Calculated properties

La2Ni4InAs3 [P-4m2] / DFT-r2SCAN / g(EF): 0.50 per eV per atom
PuCs2I2Br4 [C2/m, no. 12] / r²SCAN+U / highest spin moment in any atom-centred sphere: 4.10 μ_B
Hg2BrF [Cm, no. 8] / r²SCAN+rVV10 / average Bader volume of Hg: 27.8 Å^3 / average Bader volume of Br: 31.8 Å^3 / average Bader volume of F: 16.5 Å^3
Au2Ca3Ge4 [C2/m, no. 12] / DFT-r2SCAN / Ca 3d partial density of states at the Fermi level per eV per Ca atom: 0.37 / Au 5d partial density of states at the Fermi level per eV per Au atom: 0.097 / Ge 4s partial density of states at the Fermi level per eV per Ge atom: 0.026 / Ge 4p partial density of states at the Fermi level per eV per Ge atom: 0.46
Ti4MgO8 [F-43m, no. 216] / r²SCAN+U / highest spin moment in any atom-centred sphere: 0.55 μ_B / mean spin splitting ⟨ΔEs⟩ of the filled bands (topmost 1 eV): 0.007 eV / average spin splitting within 1 eV above the conduction band minimum: 0.015 eV / energy by which the best altermagnetic configuration is favored over the best non-altermagnetic one: 1.8 meV per magnetic atom
Sn4Au3Ba2Sb [P-4m2, no. 115] / DFT-r2SCAN / spectral width of the indefinite-permittivity range: 0.00 eV / average interband contribution to Im(ε) in the 800–2500 nm range: 32
CoFeScP2 [I-4m2, no. 119] / DFT-r2SCAN / minimum cobalt–phosphorus bond distance d_min: 2.18 Å / minimum iron–phosphorus bond distance d_min: 2.18 Å / minimum scandium–phosphorus bond distance d_min: 2.84 Å
Cs2RbK3Br6 [C2/m] / DFT-HSE06 / calculated minimum vertical gap between the valence and conduction bands: 5.54 eV / calculated band gap including spin-orbit coupling: 5.37 eV / calculated lowest direct energy gap with spin–orbit effects: 5.37 eV
YMg5Ni [Cmcm] / DFT-r2SCAN / imaginary part of the dielectric constant due to interband transitions at 0.5 eV: 101 / imaginary part of the dielectric constant due to interband transitions at 0.75 eV: 81 / imaginary part of the dielectric constant due to interband transitions at 1 eV: 56 / imaginary part of the dielectric constant due to interband transitions at 1.25 eV: 36 / imaginary part of the dielectric constant due to interband transitions at 1.5 eV: 24 / imaginary part of the dielectric constant due to interband transitions at 2 eV: 20
Mo2Hf2C3 [C2/m, no. 12] / DFT-r2SCAN / G-modulus: 129 GPa / elastic modulus: 325 GPa / lateral contraction ratio ν: 0.26 / density ρ: 10.9 g/cm^3 / inverse volume compressibility: 215 GPa / elastic anisotropy index Aᵁ: 0.95
Fe5Si [Cmmm, no. 65] / DFT-r2SCAN / net magnetization: 2.11 T / spin polarization at EF: -35 %
Mg3SeO6 [R-3, no. 148] / DFT-r2SCAN / me* (∥ ab): 0.54 m_e / electron effective mass along [001]: 0.66 m_e
RhPd2Sb [P4/mmm, no. 123] / DFT-r2SCAN / volume-normalized absorption cross section of a small nanosphere in water (400–700 nm): 11 μm²/μm³ / volume-normalized absorption cross section of a small nanosphere in water (700–1350 nm): 2.9 μm²/μm³
Au2AsP2 [C2/m, no. 12] / DFT-r2SCAN / stiffness matrix element C11: 203 GPa / stiffness matrix element C12: 51.8 GPa / stiffness matrix element C13: 59.5 GPa / stiffness matrix element C22: 146 GPa / stiffness matrix element C23: 77.7 GPa / stiffness matrix element C33: 105 GPa
BaPdI4O12 [P1, no. 1] / DFT-r2SCAN / average Bader volume of Ba: 24.6 Å^3 / average Bader volume of Pd: 18.9 Å^3 / average Bader volume of I: 17.1 Å^3 / average Bader volume of O: 15.9 Å^3
RhCa2As2 [C2/m, no. 12] / DFT-r2SCAN / imaginary part of the dielectric constant due to interband transitions at 3 eV: 7.7 / imaginary part of the dielectric constant due to interband transitions at 5 eV: 6.6
Ni2LiO4 [Imma, no. 74] / r²SCAN+U / minimum nickel–oxygen bond distance d_min: 1.86 Å / minimum lithium–oxygen bond distance d_min: 1.92 Å
Hf2BaLiF11 [I4/m, no. 87] / r²SCAN shifted to the HSE06 gap / long-wavelength refractive index: 1.55 / ε_inf: 2.42 / refractive index at a wavelength of 589 nm: 1.56 / birefringence in the long-wavelength limit: 0.013 / birefringence (λ = 589 nm): 0.014 / Abbe number: 98
PuCs2Cl4F2 [C2/m, no. 12] / r²SCAN+U / E_hull: 28 meV per atom / density ρ: 4.24 g/cm^3
MnNp2N3 [Immm] / DFT-r2SCAN / g(EF): 0.30 per eV per atom
In2Rh3Y [P-3m1, no. 164] / DFT-r2SCAN / incompressibility: 150 GPa
Cs2Li2USe4 [C2/m] / r²SCAN+rVV10 / mean energy of the filled selenium 4p states measured from the valence band edge: -2.08 eV
ZnSrBaS3 [Pnma, no. 62] / r²SCAN+rVV10 / magnitude of the Sr quadrupole coupling constant: 16.4 MHz / Sr NQR frequency ν_NQR (highest line): 2.64 MHz / principal EFG component Vzz at the Zn site: -1.99 ×10²¹ V/m² / asymmetry parameter η of the Zn EFG tensor: 0.17 / magnitude of the Zn quadrupole coupling constant: 5.87 MHz / Zn NQR frequency ν_NQR (highest line): 1.75 MHz
PtIr4Ti5 [P4/mmm, no. 123] / DFT-r2SCAN / minimum titanium–iridium bond distance d_min: 2.67 Å / minimum titanium–platinum bond distance d_min: 2.80 Å
Ti5Sr4BaO15 [P4/mmm, no. 123] / DFT-r2SCAN / calculated energy gap: 2.23 eV [expt.: Ba0.2Sr0.8TiO3 (alloy, Pm-3m): smallest direct gap 3.63 eV (film, optical transmission)]
RuAlBiO6 [P4_2nm, no. 102] / r²SCAN shifted to the HSE06 gap / calculated E_onset − Eg: 0.06 eV / direct absorption onset at α = 10 μm⁻¹: 1.72 eV / α at 589 nm (direct transitions only): 24 per μm / η_max of an ideal 0.5 μm thick solar cell (direct transitions only): 30.6 %
(C8H12N2)(C2H2O4) [P-1, no. 2] / r²SCAN+rVV10 shifted to the HSE06 gap / direct absorption onset at α = 1 μm⁻¹: 4.28 eV / calculated E_onset − Eg: 0.00 eV / direct absorption onset at α = 10 μm⁻¹: 4.49 eV / α at 589 nm (direct transitions only): 0.00 per μm / η_max of an ideal 0.5 μm thick solar cell (direct transitions only): 0.0 %
Nb5PdAu4 [P4/mmm] / DFT-r2SCAN / spectral width of the indefinite-permittivity range: 0.00 eV / average interband contribution to Im(ε) in the 800–2500 nm range: 40
AuFe2Cl6 [C2, no. 5] / r²SCAN+U+rVV10 / E_hull: 130 meV per atom / density ρ: 3.72 g/cm^3 / SOC-corrected formation energy: -0.798 eV/atom
NiNbAs2 [Pnma, no. 62] / DFT-r2SCAN / maximum ρλ over the transport axes: 30.7 ×10⁻¹⁶ Ω m²
MoTiSr2O6 [P2_1/c, no. 14] / r²SCAN+U / formation energy: -3.04 eV/atom
VBa2Se5 [Cm, no. 8] / r²SCAN+rVV10 / stiffness matrix element C11: 67.7 GPa / stiffness matrix element C12: 26.0 GPa / stiffness matrix element C13: 17.4 GPa / stiffness matrix element C22: 52.4 GPa / stiffness matrix element C23: 25.6 GPa / stiffness matrix element C33: 54.6 GPa